Crystal  Space group  experimental value  Theory  Volume [Å³/atom]
ZnIr5Hf4  P4/mmm, #123  -  r²SCAN  17
Y2SbTe  R3m  -  r2SCAN+rVV10  30
TcAgNaF6  P-31c, #163  -  r²SCAN  15
Cu2PdMgSc4  R-3m, #166  -  r²SCAN  19
AgSrGe  Imm2, #44  -  r²SCAN  24
InHgCuTe3  Cm, #8  -  r2SCAN+rVV10  31
LaPd8Au4  I4/mmm  -  r²SCAN  18
SnTl4Se4  P2_1/c, #14  -  r2SCAN+rVV10  31
C17H13F4NO  P-1, #2  -  r2SCAN+rVV10  9
InPtPdZr  F-43m, #216  -  r²SCAN  18
Nd3Ce5N8  R-3m, #166  -  r²SCAN  17
Ga2(TeO3)3·3H2O  R3c  volume 11.62 Å³/atom (295 K, diffraction)  r²SCAN  11
BiEu3Pb4O14  R-3m, #166  -  r²SCAN  14
Ir5Zr2Si3  Cmc2_1, #36  -  r²SCAN  15
In8Mg4Ba  I4/mmm, #139  -  r²SCAN  26
Rb2Gd2TeS3  P3m1  -  r2SCAN+rVV10  30
HfCrSe4  C2/m, #12  -  r2SCAN+rVV10  23
Ga4Ti2Er  I4/mmm, #139  volume 17.57 Å³/atom (diffraction)  r²SCAN  17
Al3Sc4Y2N3  C2/c, #15  -  r²SCAN  17
GaIr2Sc  P4/mmm, #123  -  r²SCAN  15
FrEuBr3  Cmcm  -  r2SCAN+rVV10  38
AgLaCa2Te4  P2/m, #10  -  r2SCAN+rVV10  32
Ru4Cr9  R-3m, #166  -  r²SCAN  13
IrNi3  Pmm2, #25  -  r²SCAN  12
Hg2KF7  Cmmm, #65  -  r²SCAN  17
SnPbAg2Cl6  R3, #146  -  r2SCAN+rVV10  27
gamma-CuTi-type AgTi  -  AgTi (P4/mmm): volume 17.17 Å³/atom (diffraction)  r²SCAN  17
Al2Co2Ge  P-3m1, #164  -  r²SCAN  13
RhFeLi4O6  C2, #5  -  r2SCAN+U  9
ZnAg4Y  C2/m, #12  -  r²SCAN  19
Rh2Mg  P6_3/mmc, #194  -  r²SCAN  16
HgK2GeBr6  R3, #146  -  r2SCAN+rVV10  32